Computed values

| formula | space group | system | functional | calculated smallest direct gap [eV] | lab value |
|---|---|---|---|---|---|
| tetragonal BST 50/50 | P4/mmm, No. 123 | constrained to the BaSrHf2O6 lattice | PBE | 1.666 | BaSrTi2O6 (alloy, Pm-3m): smallest direct gap 3.96 eV (film, optical transmittance) |